DFT results

formula & symmetry & system & method & V/N [Å³/atom] & measured \\
\hline
wurtzite BP & P63mc & -1% biaxial strain in the (0001) plane & GFN1-xTB (tight binding) & 11.8 & unstrained BP (F-43m): volume 11.68 Å³/atom (diffraction) \\